crystal, symmetry, case, method, result, experimental value
Cu4SnZn, F-43m, -, "r²SCAN, Reuss's bound at 300 K", Reuss bulk modulus at 300 K by r2SCAN 112.9 GPa, -
Bi2Pd2SrTi, I-42d, -, r2SCAN, shear modulus 33 GPa; Young's modulus 87 GPa, -
ThV4O12, Pbcn, -, r2SCAN, bulk modulus 23 GPa, -
Cs3WO3N, P212121, -, r2SCAN, formation energy -1.8 eV/atom, -
OsPtSb2Zr2(001) slab, P-4m2, -, PBEsol, surface energy 1.8 J/m2, -
Mo3Ta, P4/mmm, spin-orbit: if heavy, "the Boltzmann equation for a metal (on r²SCAN's electron-phonon coupling, with PBEsol's spin-orbit correction)", "phonon-limited resistivity at 300 K in r2SCAN, with any correction for spin-orbit coupling 4.97 μΩ cm; phonon-limited resistivity at 300 K along the best direction in r2SCAN, with any correction for spin-orbit coupling 4.87 μΩ cm; ratio of the highest to the lowest resistivity by direction in r2SCAN, with any correction for spin-orbit coupling 1.03; mean free path of electrons at 300 K in r2SCAN, with any correction for spin-orbit coupling 18.3 nm; Drude lifetime of the electrons at 300 K in r2SCAN, with any correction for spin-orbit coupling 18.8 fs; resistivity at 300 K of a square wire 8 nm wide in r2SCAN, with any correction for spin-orbit coupling 15.8 μΩ cm", -
Al4As2S3, Pna2_1, -, r²SCAN+rVV10, bulk modulus 46 GPa, -
WTeSe, P-3m1, -, r²SCAN+rVV10, volume 23 Å³/atom, -
Au2SbSn, P4/mmm, -, r2SCAN, volume 23 Å³/atom, -
Ga2HgS2Si6, P-3m1, -, HSE06, "complexity factor of the electrons in HSE06 4.4; electron mass in HSE06, in the lightest direction 0.30 mₑ; electron mass in HSE06, in the heaviest direction 0.39 mₑ; least vertical distance from the electrons' band to the next, near its edge, in HSE06 0.04 eV; assured complexity factor of the electrons in HSE06 1; assured density-of-states mass of the electrons in HSE06 0.23 mₑ", -
AlBe3CuO5, R3m, -, HSE06, theoretical least direct gap 3.92 eV, -
Na2CdGeO4, Pmn21, -, "a calculation of effective masses (r²SCAN on HSE06's structure, without spin-orbit coupling)", "density-of-states mass of the electrons 0.36 mₑ; density-of-states mass of the holes 7.58 mₑ; mean hole mass 5.42 mₑ; electrons' least distance to the next band, among the states near their edge 2.70 eV; electron mass in the lightest direction 0.32 mₑ; electron mass in the heaviest direction 0.41 mₑ", -
CuIrTe2, P-3m1, -, PBEsol, resistivity at 300 K of a square wire 8 nm wide 51.9 μΩ cm, -
coesite (O2Si), C2/c, -, HSE06, theoretical least direct gap 7.90 eV, "O2Si (P42/mnm): optical gap = 8.75 eV (single crystal, 290 K, optical absorption threshold)"
ThTe2O6, Pbcn, -, r²SCAN+rVV10, shear modulus 41 GPa; Young's modulus 104 GPa, -
CMo2Tc2, R-3m, -, r2SCAN, bulk modulus 286 GPa, -